DFT results

Q: What does r2SCAN+rVV10 give for Ti3MgSe6 (P21/m)?
A: The volume per atom is 21.3 Å³/atom.

Q: What does DFT (r2SCAN) give for ZnGe12Si16P3 (P1)?
A: The volume per atom is 20.9 Å³/atom.

Q: What does DFT (r2SCAN) give for In3Mg2La (P63/mmc)?
A: The volume per atom is 25.9 Å³/atom.

Q: What does DFT (r2SCAN) give for RuTi2B2 (P4/mbm)?
A: The volume per atom is 10.9 Å³/atom.

Q: What does DFT (r2SCAN) give for Al3Ag5La2 (P-4m2)?
A: The volume per atom is 21.8 Å³/atom.

Q: What does DFT (r2SCAN) give for KCrSnS4 (Pm)?
A: The volume per atom is 24.6 Å³/atom.

Q: What does r2SCAN+rVV10 give for AuCsAsS3 (C2/m)?
A: The volume per atom is 28.2 Å³/atom.

Q: What does DFT (r2SCAN) give for CaScPd6 (P4/mmm)?
A: The volume per atom is 16.4 Å³/atom.

Q: What does DFT (r2SCAN) give for Au4SrTe (F-43m)?
A: The volume per atom is 22.0 Å³/atom.

Q: What does DFT (r2SCAN) give for InHfRu2 (P4/mmm)?
A: The volume per atom is 16.6 Å³/atom.

Task: estimate the DFT (r2SCAN) result for Nb2N (diniobium nitride) (Pnnm).
Answer: volume per atom 13.5 Å³/atom

Task: estimate the DFT (r2SCAN) result for BiSnBa4 (I41/amd).
Answer: volume per atom 49.4 Å³/atom

Task: estimate the DFT (r2SCAN) result for ZnRh4Hf2Mg (R-3m).
Answer: volume per atom 15.5 Å³/atom

Task: estimate the r2SCAN+rVV10 result for C15H19ClO3 (P-1).
Answer: volume per atom 9.3 Å³/atom

Q: What does DFT (r2SCAN) give for Pd2RhMg8 (C2/m)?
A: The volume per atom is 18.3 Å³/atom.

Experimentally, Na2S5 (Pnma) has a volume of 23.19 Å³/atom (diffraction).
Q: What does DFT (r2SCAN) give for Na2S5 (sodium pentasulfide) (Pnma)?
A: The volume per atom is 23.2 Å³/atom.